Simulation summary

Crystal & Symmetry & Case & Theory & Remark & Result & experimental value \\
\hline
2H-WSe$_{2}$ & P6$_{3}$/mmc & Pt incorporated on the W sublattice, 1/8 substitution & evGW0@r2SCAN & - & calculated width of the largest electronic gap close to E$_{F}$ 0.626 eV; calculated energy separation between the highest filled and lowest empty states 0.626 eV & undoped WSe2 (layer-type, P63/mmc): band gap 1.2 eV \\
monoclinic lanthanum aluminum tantalum oxide LaAlTa$_{2}$O$_{8}$ & Cm & neutral Al on the Ta site (site 2 of 2), 24 atoms/cell & HSE06 hybrid DFT & - & calculated width of the largest electronic gap close to E$_{F}$ 3.345 eV; calculated energy separation between the highest filled and lowest empty states 1.355 eV & - \\
rhombohedral potassium beryllium phosphide K$_{4}$BeP$_{2}$ & R$\bar{3}$m & Sb incorporated on the P sublattice, 1/14 substitution & r2SCAN+D3(BJ)-ATM & doubtful: the cell isn't fully relaxed & calculated width of the largest electronic gap close to E$_{F}$ 1.603 eV; calculated energy separation between the highest filled and lowest empty states 1.603 eV & - \\
hexagonal Mg$_{3}$BN$_{3}$ & - & Pt incorporated on the B sublattice, 1/6 substitution & HSE06 hybrid DFT & - & calculated width of the largest electronic gap close to E$_{F}$ 1.268 eV; calculated energy separation between the highest filled and lowest empty states 0.715 eV; total magnetization of the cell 1 μB; maximum local spin moment 0.391 μB & - \\
orthorhombic ordered AlP$_{0.4}$As$_{0.2}$Sb$_{0.4}$ & Imm2 & neutral As on the Sb site, 70 atoms/cell & B3PW91 & - & calculated width of the largest electronic gap close to E$_{F}$ 1.872 eV; calculated energy separation between the highest filled and lowest empty states 1.872 eV & - \\
SrBiNO5 & P1 & neutral O vacancy (site 6 of 6), 32-atom cell & DD-r2SCANH+SOC & - & calculated width of the largest electronic gap close to E$_{F}$ 4.822 eV; calculated energy separation between the highest filled and lowest empty states 4.822 eV & - \\
MgSc6SnN8 & P-42m & C substituting for N (next to 1 Mg and 3 Sc), 1 in 16 & GGA-PBEsol & doubtful & calculated width of the largest electronic gap close to E$_{F}$ 0.969 eV & - \\
Cd2HgAsI3 & Pm & - & DFT-LDA & - & calculated width of the largest electronic gap close to E$_{F}$ 1.026 eV; calculated energy separation between the highest filled and lowest empty states 1.026 eV & - \\
monoclinic SrZnC$_{2}$N$_{4}$ & P2$_{1}$/m & neutral Sr vacancy, 32 atoms/cell & GGA-PBEsol & doubtful & calculated width of the largest electronic gap close to E$_{F}$ 3.231 eV & - \\
orthorhombic LaAuOS & Cmme & neutral Au self-interstitial, 32 atoms/cell & HSE06 hybrid DFT & - & calculated width of the largest electronic gap close to E$_{F}$ 1.122 eV; calculated energy separation between the highest filled and lowest empty states 0.000 eV & - \\
rhombohedral ZnSiN$_{2}$ & R3m & neutral Si on the Zn site, 28 atoms/cell & DD-RSH-CAM & - & calculated width of the largest electronic gap close to E$_{F}$ 2.732 eV; calculated energy separation between the highest filled and lowest empty states 2.732 eV & - \\
monoclinic tungsten titanium oxide WTiO$_{4}$ & P2$_{1}$ & neutral Ti vacancy, 24 atoms/cell & HSE06 hybrid DFT & - & calculated width of the largest electronic gap close to E$_{F}$ 2.780 eV; calculated energy separation between the highest filled and lowest empty states 0.000 eV & - \\
orthorhombic tantalum vanadium oxide TaVO$_{5}$ & Pnma & Ge incorporated on the vanadium sublattice, 1/4 substitution & GGA-PBEsol & - & calculated width of the largest electronic gap close to E$_{F}$ 2.351 eV; calculated energy separation between the highest filled and lowest empty states 0.000 eV & - \\
AgInGeS4 & I-4 & P substituting for S, 1 in 20 & HSE06 hybrid DFT & - & calculated width of the largest electronic gap close to E$_{F}$ 1.574 eV; calculated energy separation between the highest filled and lowest empty states 1.574 eV; total magnetization of the cell 1 μB; maximum local spin moment 0.438 μB & - \\
Cs2PtH4 & P42/mnm & neutral Cs vacancy, 28-atom cell & r2SCAN meta-GGA & - & calculated width of the largest electronic gap close to E$_{F}$ 3.717 eV; calculated energy separation between the highest filled and lowest empty states 0.000 eV & - \\
triclinic silver zinc gallium sulfide AgZn$_{3}$GaS$_{5}$ & P1 & B incorporated on the Zn sublattice (site 1 of 6), 1/12 substitution & r2SCAN+D3(BJ)-ATM & - & calculated width of the largest electronic gap close to E$_{F}$ 1.431 eV; calculated energy separation between the highest filled and lowest empty states 0.300 eV & - \\
orthorhombic ZnGeO$_{3}$ & Pnma & - & HISS & - & calculated width of the largest electronic gap close to E$_{F}$ 5.115 eV; calculated energy separation between the highest filled and lowest empty states 5.115 eV & - \\
cubic copper tantalum telluride Cu$_{3}$TaTe$_{4}$ & P$\bar{4}$3m & Se incorporated on the Te sublattice, 1/16 substitution & M06-SX & - & calculated width of the largest electronic gap close to E$_{F}$ 1.946 eV; calculated energy separation between the highest filled and lowest empty states 1.946 eV & - \\
orthorhombic strontium lutetium copper selenide SrLuCuSe$_{3}$ & Cmcm & Te incorporated on the Se sublattice (5-fold site), 1/18 substitution & HSE06 hybrid DFT & - & calculated width of the largest electronic gap close to E$_{F}$ 1.923 eV; calculated energy separation between the highest filled and lowest empty states 1.923 eV & - \\
orthorhombic rubidium lead bromide RbPb$_{2}$Br$_{5}$ & Fmmm & - & r2SCAN+rVV10 & - & calculated width of the largest electronic gap close to E$_{F}$ 3.350 eV; calculated energy separation between the highest filled and lowest empty states 3.350 eV & RbPb2Br5 (tetragonal (NH4)Pb2Br5 type, I4/mcm): optical gap 3.36 eV (powder, 300 K, diffuse reflectance UV-Vis) \\
trigonal CsNaPH & P3m1 & Ge incorporated on the P sublattice, 11.1% Ge-doped & TM & - & calculated width of the largest electronic gap close to E$_{F}$ 0.309 eV; calculated energy separation between the highest filled and lowest empty states 0.000 eV & - \\
orthorhombic K$_{4}$Ag$_{2}$SbBi & Amm2 & neutral Bi on the Sb site, 32 atoms/cell & DD-PBE0 & - & calculated width of the largest electronic gap close to E$_{F}$ 1.680 eV; calculated energy separation between the highest filled and lowest empty states 1.680 eV & - \\
rhombohedral rubidium lead tin fluoride Rb$_{2}$PbSnF$_{6}$ & R3 & - & HSE06 hybrid DFT & - & calculated width of the largest electronic gap close to E$_{F}$ 4.962 eV; calculated energy separation between the highest filled and lowest empty states 4.962 eV & - \\
trigonal Hf$_{2}$SnS$_{2}$Se$_{4}$ & P3m1 & - & HSE06+D3(BJ) & - & calculated width of the largest electronic gap close to E$_{F}$ 0.937 eV; calculated energy separation between the highest filled and lowest empty states 0.937 eV & - \\
cubic platinum sulfide PtS$_{2}$ & Fd$\bar{3}$m & neutral S vacancy, 24 atoms/cell & HSE06 hybrid DFT & - & calculated width of the largest electronic gap close to E$_{F}$ 0.952 eV; calculated energy separation between the highest filled and lowest empty states 0.952 eV & undoped PtS2 (P-3m1): band gap 0.95 eV (layer-type structure) \\
tetragonal GeS$_{2}$ & I$\bar{4}$2d & Ru incorporated on the Ge sublattice, 1/10 substitution & DFT-LDA & doubtful & calculated width of the largest electronic gap close to E$_{F}$ 0.514 eV & undoped GeS2 (phase not stated): band gap 3.4 eV \\
orthorhombic scandium gallium nitride Sc$_{5}$GaN$_{6}$ & Pmmm & C incorporated on the N sublattice (site 2 of 4), 1/24 substitution & r2SCAN+D3(BJ)-ATM & doubtful & calculated width of the largest electronic gap close to E$_{F}$ 0.505 eV & - \\
Ga8TeSe3S4 & Pm & neutral Se vacancy (site 1 of 3), 32-atom cell & GW (G₀W₀@r2SCAN) & - & calculated width of the largest electronic gap close to E$_{F}$ 0.977 eV; calculated energy separation between the highest filled and lowest empty states 0.977 eV & - \\
monoclinic ordered In$_{0.625}$Al$_{0.375}$P & Cm & - & B1WC & - & calculated width of the largest electronic gap close to E$_{F}$ 2.218 eV; calculated energy separation between the highest filled and lowest empty states 2.218 eV & - \\
monoclinic ordered In$_{0.5}$Ga$_{0.125}$Al$_{0.375}$N & Cm & - & HISS & - & calculated width of the largest electronic gap close to E$_{F}$ 2.677 eV; calculated energy separation between the highest filled and lowest empty states 2.677 eV & - \\
monoclinic ordered Cd$_{0.75}$Zn$_{0.25}$Te & Pm & - & N12 & - & calculated width of the largest electronic gap close to E$_{F}$ 0.668 eV; calculated energy separation between the highest filled and lowest empty states 0.668 eV & - \\
Sc2InN3 & P4/mmm & - & HSE06 hybrid DFT & - & calculated width of the largest electronic gap close to E$_{F}$ 1.291 eV; calculated energy separation between the highest filled and lowest empty states 1.291 eV & - \\